Calculated properties

WZ AlAs
functional: PBEsol+D3(BJ)
arithmetic mean of the Voigt and Reuss shear moduli: 37.70 GPa
Young's modulus E in the Hill approximation: 97.20 GPa
elastic stiffness coefficient c11: 132.8 GPa
elastic stiffness coefficient c12: 55.66 GPa
elastic stiffness coefficient c13: 40.57 GPa
expt.: AlAs (F-43m): shear modulus 44 GPa, Young's modulus 116 GPa

FeAsS (space group No. 14), -1% (100) biaxial strain
functional: optB88-vdW
calculated bandgap: 0.83 eV
expt.: unstrained FeAsS (P21/c): band gap 0.78 eV

cadmium tin oxide CdSnO₃ (space group No. 8), +1% (100) biaxial strain
functional: DFT-PBE
atomic volume: 13.5 A^3/atom

indium gallium sulfide InGaS₃ (space group No. 161)
functional: HSE06@PBE
remark: doubtful: the step to a band edge, which was taken from another method's bands, may not hold here
calculated bandgap: 0.94 eV
expt.: InGaS3 (P61): band gap 2.73 eV (imaging spectroscopic ellipsometry)

Nb₂Mo₂Ge₃Si₅ (space group No. 38)
functional: MACE-MPA-0 (machine-learned potential)
remark: without LO-TO splitting
maximum zone-center phonon frequency (no LO-TO splitting): 354 cm-1

Li₂SbAsO₆ (space group No. 148), 100% unlike-species pairs, R3̄ ordering
functional: DFT (r2SCAN)
formation energy from the elements: -1.83 eV per atom

Ni₄GePt (space group No. 187)
functional: LDA (VWN)
near-Fermi-level density of states (DOS, window half-width ≈ 0.2 eV): 1.352 states/eV per atom

CaBPF₁₀ (space group No. 189)
functional: DFT-PBEsol
atomic volume: 12.2 A^3/atom

Ag-In-Sn compound AgInSn₂ (space group No. 187), [112̄0] axis strained uniaxially by -2%
functional: DFT (r2SCAN)
lattice parameter along the a axis: 4.499 Å
c-axis length: 12.09 Å
mass per unit volume: 7.340 g/cm^3
avg. NN distance rNN: 2.902 Å
distance from indium to the closest atom in its first coordination shell: 2.976 Å
maximum first-shell bond length around indium: 3.341 Å

SnCuPF (space group No. 123)
functional: DFT-PBEsol
formation energy from the elements: -0.66 eV per atom

barium calcium tungsten oxide BaCaW₂O₈ (space group No. 82), -1.5% (001) biaxial strain
functional: DFT-PBEsol
atomic volume: 14.5 A^3/atom

Zr₂Si₃C₃Sn₂ (space group No. 156), at 2 gigapascals
functional: r²SCAN+rVV10
near-Fermi-level density of states (DOS, window half-width ≈ 0.2 eV): 0.491 states/eV per atom

manganese rhodium nitride Mn₃RhN (space group No. 221), at 12 gigapascals
functional: DFT (LDA)
remark: without LO-TO splitting
maximum zone-center phonon frequency (no LO-TO splitting): 669 cm-1

trigonal Te (space group P3121), at 8 GPa
functional: PBE+D3
remark: doubtful: it relaxed to a cell whose proportions differ from the given one's by over 8%
atomic volume: 28.7 A^3/atom
expt.: Te (P3121) at ambient pressure: volume 34.00 Å³/atom (diffraction)

Ce-Rh-Zn-In compound CeRhZn₂In₃ (space group No. 115)
functional: MACE-MPA-0 (machine-learned potential)
remark: without LO-TO splitting
maximum zone-center phonon frequency (no LO-TO splitting): 190 cm-1

scandium tantalum oxide ScTaO₄ (space group No. 14)
functional: DFT (r2SCAN)
mass per unit volume: 6.714 g/cm^3
avg. NN distance rNN: 1.994 Å
lattice parameter along the a axis: 5.719 Å
b: 4.784 Å
c-axis length: 5.688 Å
conventional unit-cell parameter β: 112.9 deg

rubidium yttrium sulfide RbYS₂ (space group No. 166), +2% (112̄0) biaxial strain
functional: DFT-PBEsol
remark: without LO-TO splitting
maximum zone-center phonon frequency (no LO-TO splitting): 263 cm-1

AlB3N3P (space group Imm2), at 4.5 GPa
functional: rev-vdW-DF2
maximum first-shell bond length around nitrogen: 1.447 Å
ΔV/V0: -7.945 %

Hg₆SSe₄Te (space group No. 156)
functional: DFT-PBE
mass per unit volume: 7.486 g/cm^3
avg. NN distance rNN: 2.696 Å
lattice parameter along the a axis: 4.439 Å
c-axis length: 21.83 Å
mean bond length between the Hg site and its 4 nearest neighbours: 2.724 Å

CSi₁₁ (space group No. 21)
functional: DFT-PBEsol
atomic volume: 14.0 A^3/atom

Mg-Pt-In compound MgPt₂In₃ (space group No. 160)
functional: DFT-PBE
formation energy from the elements: -0.54 eV per atom

CrMoN2 (space group P-3m1)
functional: LDA (VWN)
remark: doubtful
near-Fermi-level density of states (DOS, window half-width ≈ 0.2 eV): 0.689 states/eV per atom
mean magnitude of the group velocity on the Fermi surface: 4.322 10⁵ m/s

SnSiO₄ (space group No. 4)
functional: DFT-PBE
formation energy from the elements: -1.89 eV per atom

MnRuCo2Sn2 (space group P-3m1)
functional: DFT (LDA)
net spin moment: 0.86 μB per atom

SrZn2N2 (space group P2/m), -1.6% uniaxial strain along [100]
functional: LAK
near-Fermi-level density of states (DOS, window half-width ≈ 0.2 eV): 0.148 states/eV per atom

Ag2AlInTe4 (space group I-4)
functional: DFT (r2SCAN)
formation energy from the elements: -0.41 eV per atom

Mn-Fe-Ni compound MnFeNi₂ (space group No. 47)
functional: optB86b-vdW
near-Fermi-level density of states (DOS, window half-width ≈ 0.4 eV): 0.999 states/eV per atom
maximum local spin moment: 2.813 μ_B

tungsten hafnium oxide WHf₃O₈ (space group No. 12)
functional: DFT (r2SCAN)
mean bond length between the Hf site and its 6 nearest neighbours: 2.079 Å

ZnSiPAs (space group R3m)
functional: WC
near-Fermi-level density of states (DOS, window half-width ≈ 0.2 eV): 0.261 states/eV per atom
mean magnitude of the group velocity on the Fermi surface: 4.154 10⁵ m/s

Co3Cu3Al2 (space group R-3m)
functional: SevenNet-l3i5 (machine-learned potential)
lowest zone-centre optic mode frequency (negative when imaginary): 102.0 cm-1

Nb-Ti-Co compound NbTiCo₄ (space group No. 216)
functional: DFT-PBEsol
calculated bandgap: 0.00 eV

Fe4PtPdNi2 (space group Pmm2), -1.5% biaxial strain in the (100) plane
functional: EAM (force field)
atomic volume: 12.0 A^3/atom